Simulation summary

r2SCAN+rVV10 predicts that ScInTe3 [Pnma, orthorhombic] has a total magnetic moment per atom of 0.00 μ_B/atom. HSE06 predicts that K2MnTe2 [Ibam] has a calculated smallest direct gap of 3.33 eV. r2SCAN gives the α-ThSi2-type LaGe2(103) surface an electron work function of 4.02 eV. r2SCAN gives LiMg3Pb2 [Pn-3m, cubic] a total magnetic moment per atom of 0.00 μ_B/atom. r2SCAN's bands fitted to HSE06's (without spin-orbit coupling) predicts that ordered Mg0.75Zn0.25Te [P-43m, cubic] (temperature: 900, bands: hse06, carriers: holes, doping: 19) has an input band gap at the HSE06 level of 2.82 eV. r2SCAN predicts that GeSi2O6 [C2/c] has a bulk modulus K of 25 GPa. harmonic phonons (r2SCAN, with PBEsol+U's Born charges) predicts that Cu4O3 [I41/amd] has a zero-point energy (r2SCAN) of 57.8 meV per atom, an upper limit of the r2SCAN phonon spectrum of 668 cm⁻¹, a minimum r2SCAN phonon frequency at cell-doubling zone-boundary points (negative if imaginary) of 38 cm⁻¹, an upper-to-lower edge frequency ratio of the lowest phonon band gap (r2SCAN, 1 if no gap) of 1 and a harmonic vibrational heat capacity per unit volume at 298 K calculated with r2SCAN of 2.8 MJ/(m³·K). r2SCAN+U+rVV10 gives Cu2CdO4 [I41/a] a ΔH_f of -0.86 eV/atom. r2SCAN predicts that MgAgIn2 [I4/mmm, tetragonal] has a total magnetic moment per atom of 0.00 μ_B/atom. r2SCAN gives CeMg4Rh2 [P4_2/mnm, tetragonal] a ρ of 5.07 g/cc, an energy above the lowest-energy combination of other phases of -3 meV per atom, an energy of cohesion of 3.58 eV/atom and a density of states at the Fermi energy of 0.66 per eV per atom. r2SCAN gives In2(CN2)3 [R-3c] a bulk modulus K of 82 GPa. HSE06, with r2SCAN's spin-orbit correction gives Zn2Ge3O8 [P4_332, cubic] a calculated photodiode E_g of 4.60 eV. DD-r2SCANH with spin-orbit coupling gives dolomite-type BaTi(BO3)2 a DD-r2SCANH minimum direct gap minus fundamental gap of 0.00 eV. r2SCAN+U gives manganochromite (MnCr2O4) a mean free path at which the normalized cumulative κ_ph reaches 0.5 at room temperature in r²SCAN+U BTE calculations of 163.0 nm and a Γ_4ph/Γ_total of heat-carrying phonons at room temperature (r2SCAN+U, BTE) of 3.0 %. r2SCAN, with independent particles gives NdCd6 [P4/mmm, tetragonal] a film extinction coefficient at 193 nm of 1.71 and a film RI at 193 nm of 0.44. r2SCAN+rVV10 gives BaBi2O6 [P-31m, trigonal] a rigidity modulus of 33 GPa and a Young modulus of 86 GPa. r2SCAN, from the optical spectrum gives Rh3Bi2S2 [C2/m, monoclinic] a free-carrier plasma frequency ω_p of 2.47 eV. r2SCAN gives NaHf2ZrN4 [R3m] a bulk modulus K of 162 GPa. phonons at Γ and the response to a field (r2SCAN) predicts that Sr3Ga2O6 [I4/mmm, tetragonal] has a static relative permittivity supplied to AMSET of 15.3 and an effective POP energy of 58 meV. HSE06 predicts that RbCuHfSe3 [Cmcm] has a calculated E_g of 1.16 eV. Measurements on it find a band gap of 1.2 eV (powder, diffuse reflectance). r2SCAN gives the Cu2GaBSe4(121) surface [I-4, tetragonal] (remark: may be polar) a surface energy per unit area of 0.56 J/m^2. r2SCAN predicts that the LaRhGa4(010) surface [Cmcm, orthorhombic] has an electron work function of 4.17 eV. HSE06 predicts that lithium niobite (LiNbO2) has a calculated smallest direct gap of 2.40 eV. r2SCAN predicts that Pb3Sn [P-4m2, tetragonal] has a V/N of 40.3 Å^3/atom. r2SCAN gives the Sr3Cu4Ge4(017) surface [Immm, orthorhombic] an electron work function of 3.44 eV. r2SCAN predicts that the CaCuGa4(100) surface [Cmcm, orthorhombic] has a surface energy per unit area of 0.84 J/m^2. HSE06 predicts that chalcopyrite CdSiAs2 [I-42d, tetragonal] has a calculated smallest direct gap of 1.43 eV and a calculated SOC-corrected band gap of 1.39 eV. When it is measured, the band gap is 1.55 eV and the band gap is 1.55 eV (chalcopyrite, 298 K, direct). r2SCAN+rVV10 predicts that Ho4BBr5 [C2/m, monoclinic] has a V/N of 26.2 Å^3/atom. r2SCAN predicts that Na2Er2B2SeO10 [P21/c] (remark: 4f moments left out) has a total magnetic moment per atom of 0.00 μ_B/atom. r2SCAN gives Na2HfSi2O7 [P-1, triclinic] a bulk modulus K of 61 GPa. r2SCAN gives Sc6As5S [C2/m, monoclinic] a ΔH_f of -1.71 eV/atom. Boltzmann transport at a constant relaxation time (r2SCAN's bands fitted to HSE06's, with spin-orbit coupling) predicts that HgAs2 [P6_3/mmc, hexagonal] has a Fermi surface complexity factor at a hole concentration of 10²¹ cm⁻³ and 600 K of 0.9.